crystal	space group	case	method	remark	result	experiment
TiRh5	Cmmm	at 10 GPa	PBEsol	-	volume 13.2 Å³ per atom	-
B2 CoGa	Pm-3m	-	PBEsol	-	volume 11.5 Å³ per atom	volume = 11.92 Å³/atom (diffraction)
rhombohedral BaPdInGa	R3m	-	HSE06	-	formation energy -0.64 eV per atom	-
cubic MnCoNiZn	F-43m	-	HSE06	-	density of states within about 0.2 eV of the Fermi level 0.477 states/eV per atom; spin polarisation near the Fermi level -44.72 %; largest spin moment on one atom 4.048 μB	-
monoclinic SrCa3Ge4	Cm	-	r2SCAN	-	volume 25.7 Å³ per atom	-
orthorhombic WMoRu5Rh	Amm2	-	r2SCAN+SOC	-	density of states within about 0.2 eV of the Fermi level 0.797 states/eV per atom	-
cubic TiRhP	F-43m	-	PBEsol	-	bulk modulus 189 GPa	-
hexagonal AgCu2Sn2	P-6m2	-	AM05	-	formation energy 0.19 eV per atom	-
rhombohedral La2Ge2Se	R-3m	at 8 GPa	r2SCAN	-	lowest optical phonon at the zone centre (negative if imaginary) 108.8 cm⁻¹	-
orthorhombic In3Ga3As2Bi4	Pmm2	-	LDA	-	density of states within about 0.4 eV of the Fermi level 0.144 states/eV per atom	-
trigonal Sr3As2	P-3m1	-	r2SCAN	doubtful: it relaxed to a cell whose proportions differ from the given one's by over 8%	lowest optical phonon at the zone centre (negative if imaginary) 86.13 cm⁻¹	-
NaCl-type NaBr	-	-	r2SCAN	-	volume 25.9 Å³ per atom	volume = 26.65 Å³/atom (305 K, diffraction)
SrMo2Si2C	P4/mmm	+2.4% shear strain between [100] and [001]	r2SCAN	without LO-TO splitting	highest zone-center phonon frequency 541 cm⁻¹	-
hexagonal HfTe2	P6_3mc	-	rev-vdW-DF2	-	density of states within about 0.2 eV of the Fermi level 0.227 states/eV per atom	-
monoclinic CsRbK2O4	C2	-	HSE06	doubtful: it includes the strain energy of another functional's geometry	energy of mixing from CsKO2 and RbKO2 in the C2/c structure 2.101 meV/atom	-
trigonal InGa3P4	P3m1	-2.4% biaxial strain parallel to (10-10)	GFN1-xTB (tight binding)	-	energy relative to the unstrained cell 12.45 meV/atom; mean in-plane stress, positive in tension -3.675 GPa	-
rhombohedral In2GaAlAs4	R3m	with the lattice vectors of In2GaAlP4	HSE06	-	calculated smallest direct gap 1.326 eV	-
tetragonal CsPbBr3	I4/mcm	-	PBEsol	-	volume 39.2 Å³ per atom	CsPbBr3 (Pnma): volume = 39.83 Å³/atom (diffraction)
hexagonal MoN2	P-6m2	at 10 GPa	PBEsol	-	volume 9.0 Å³ per atom	-
rhombohedral Ta2SiC	R-3m	-	HSE06	-	lowest optical phonon at the zone centre (negative if imaginary) 114.2 cm⁻¹	-
tetragonal HfTiGe2O8	I-4	with the lattice vectors of HfZrGe2O8	r2SCAN	-	mean distance to the nearest neighbour 1.842 Å; mean distance from the Ti site to its 8 nearest neighbours 2.162 Å	-
monoclinic VZn	P2_1/m	with the lattice vectors of VCu	LDA	doubtful	mean Fermi velocity 2.772 10⁵ m/s	-
cubic CdHf3N4	Pm-3m	-	PET-OMAD-S (machine-learned potential)	-	formation energy -1.33 eV per atom	-
tetragonal La2NiInC	P4/mmm	-	HSE06	without LO-TO splitting	highest zone-center phonon frequency 737 cm⁻¹	-